A 2D slab of ordered WS1.5Se0.5 (+1% equibiaxial in-plane strain) was studied in PBE, where its mean NN distance equals 2.445 angstrom, its thickness between the outermost atoms equals 3.279 angstrom, its minimum first-shell distance around W equals 2.418 angstrom and its first-shell W bond distance (max.) equals 2.554 angstrom.

Within r2SCAN, Ga3BIn in Pm-3m, #221 is found to have a mean atomic volume of 17.9 Å³/atom.

monoclinic tungsten diphosphide (uniaxial strain ε = -2.4% along [001]) was studied in r2SCAN, where its DOS near EF (about ±0.2 eV) equals 0.311 states/eV per atom, its strain energy equals 8.336 meV/atom and its applied uniaxial stress (σ > 0 for tension) equals -7.107 GPa.

Within MACE-MPA-0 (machine-learned potential), Cd2Sc2AlGaO8 in Pm is found to have a formation enthalpy of -2.53 eV per atom.

Within AM05, In3ScAl2N6 in P31m, #157 is found to have a formation enthalpy of -0.77 eV per atom.

Within SevenNet-0 (machine-learned potential), InB7N8 in Imm2, #44 (remark: doubtful: it includes the strain energy of another functional's geometry) is found to have a formation enthalpy of -0.53 eV per atom.

Ta2NbGe6 in C222, #21 was studied in PBEsol, where its lattice parameter a equals 4.937 angstrom, its unit-cell parameter b equals 8.551 angstrom, its c equals 6.753 angstrom, its crystal density equals 10.38 g cm⁻³, its mean NN distance equals 2.657 angstrom and its minimum first-shell distance around Ta equals 2.670 angstrom.

HfNi12Ga3 in P4/mmm was studied in PBE (remark: doubtful), where its DOS near EF (about ±0.4 eV) equals 0.770 states/eV per atom.

Within SevenNet-l3i5 (machine-learned potential), PdIrGe in P4/nmm, #129 is found to have a bulk modulus K of 142 GPa.

Within PBE, HgGaSn2O6 in R3, #146 is found to have a DOS near EF (about ±0.2 eV) of 0.107 states/eV per atom.

BiNbCl8 in C2/m was studied in PBE+D3(BJ), where its minimum optical phonon frequency ω_min at the Γ point (imaginary modes negative) equals 36.19 cm⁻¹.

Al2B4N5P in P3m1, #156 was studied in rev-vdW-DF2, where its formation enthalpy equals -0.43 eV per atom.

Within optB88-vdW, BaSrZr2O6 in Amm2, #38 is found to have an orientationally averaged effective hole mass (harmonic average) of 1.317 m_0.

L12 Fe3Ni in Pm-3m, #221 was studied in PBEsol (remark: doubtful), where its spin polarisation of the electronic states near the Fermi level equals -15.45 %, its Voigt–Reuss–Hill shear modulus equals 50.52 GPa, its isotropic Young's modulus in the Voigt–Reuss–Hill (VRH) scheme equals 118.2 GPa, its elastic modulus C11 equals 77.51 GPa, its elastic modulus C12 equals 50.58 GPa and its elastic modulus C44 equals 111.9 GPa.

Experiment gives ScN (Fm-3m) a bulk modulus of 221 GPa (powder, synchrotron XRD in a diamond anvil cell to 53.9 GPa). Within r2SCAN, rock-salt scandium(III) nitride in Fm-3m, #225 is found to have a bulk modulus K of 213 GPa.

BaCaOS in Cmcm, #63 was studied in MACE-MPA-0 (machine-learned potential), where its minimum optical phonon frequency ω_min at the Γ point (imaginary modes negative) equals -85.07 cm⁻¹.

When unstrained LaAlO3 (Pm-3m) is measured, the volume is 11.11 Å³/atom (diffraction). Within SCAN, cubic lanthanum aluminum oxide (under biaxial strain of +1.5% in the (110) plane) is found to have a mean atomic volume of 11.0 Å³/atom.

Within PBEsol, CuPt-ordered In0.5Ga0.5As (remark: without LO-TO splitting) is found to have a highest optical phonon frequency at Γ of 246 cm⁻¹.

Within PBE, SnGeSi2O8 in Pm (+2% biaxial strain in the (010) plane) is found to have a lattice parameter a of 4.504 angstrom, a unit-cell parameter b of 2.860 angstrom, a c of 9.165 angstrom, a crystal density of 5.282 g cm⁻³, a mean NN distance of 1.876 angstrom and a minimum first-shell distance around O of 1.824 angstrom.

In the lab, ZnS (sphalerite, F-43m) at ambient pressure shows a band gap of 3.6 eV. cubic zinc(II) sulfide (pressure: 3 GPa) was studied in GW (G₀W₀@PBE), where its computed minimum direct band gap equals 3.319 eV.

BaAlGeH in P3m1, #156 was studied in GW (G₀W₀@PBE), where its computed minimum direct band gap equals 1.468 eV.

CaMgPt6O8 in Pm-3 was studied in PBEsol, where its mean atomic volume equals 11.8 Å³/atom.

Measurements on unstrained CaTiO3 (orthorhombic perovskite, Pnma) find a smallest direct gap of 3.5 eV (Gamma-Gamma, approximate). Within SCAN, CaTiO3 (calcium titanium trioxide) in P4mm, #99 (lattice parameters set to PbTiO3 values) is found to have a computed minimum direct band gap of 3.212 eV.

SnWS2Se2 in P2/m, #10 was studied in LDA (remark: doubtful: it includes the strain energy of another functional's geometry), where its formation enthalpy equals -0.41 eV per atom.

Within r2SCAN, La5Sn3 in P63/mcm is found to have a DOS near EF (about ±0.4 eV) of 0.891 states/eV per atom.

Experiment gives unstrained SnSe2 (P-3m1) a volume of 25.73 Å³/atom (diffraction). 1T-stannic selenide (uniaxial strain ε = +0.5% along [1-100]) was studied in PBE+D3(BJ), where its mean atomic volume equals 25.5 Å³/atom.

Within PBE+D4, CuAlCl4 (cuprous aluminum chloride) in P2/m, #10 (uniaxial strain ε = -2.4% along [100]) is found to have a strain energy of 1.127 meV/atom and an applied uniaxial stress (σ > 0 for tension) of -0.830 GPa.

In the lab, unstrained Cs2GeCl6 ((NH4)2PtCl6 type, Fm-3m) shows a density of 3.45 g/cm³ (single crystal). Cs2GeCl6 (caesium hexachlorogermanate) in Fm-3m, #225 (under biaxial strain of -2.25% in the (001) plane) was studied in PBEsol, where its crystal density equals 3.530 g cm⁻³, its mean NN distance equals 2.583 angstrom, its minimum first-shell distance around Cs equals 3.539 angstrom, its first-shell Cs bond distance (max.) equals 3.612 angstrom and its ε⊥ (normal to the (001) plane) equals 2.108 %.

YScGaN3 in P3m1, #156 was studied in PBEsol, where its elastic modulus C13 equals 100.2 GPa, its elastic modulus C33 equals 378.5 GPa, its elastic modulus C44 equals 80.00 GPa, its νH equals 0.317, its aggregate compressional wave velocity VP equals 7.187 km s⁻¹ and its transverse wave speed cT in a polycrystalline solid equals 3.718 km s⁻¹.

Within LDA, MoVS2Se2 in P3m1, #156 (remark: doubtful: it includes the strain energy of another functional's geometry) is found to have a formation enthalpy of -0.91 eV per atom.

InGaSe2 in P-6m2 (-1.6% biaxial strain in the (0001) plane) was studied in PET-OMAD-S+D3(BJ) (machine-learned potential), where its strain energy equals 4.049 meV/atom and its average in-plane normal stress (+ tensile, − compressive) equals -1.666 GPa.

Experimentally, WSi2 (I4/mmm) has a highest zone-centre phonon of 450 cm⁻¹ (film, Raman scattering). Within optB88-vdW, C40 tungsten silicide (remark: without LO-TO splitting) is found to have a highest optical phonon frequency at Γ of 401 cm⁻¹.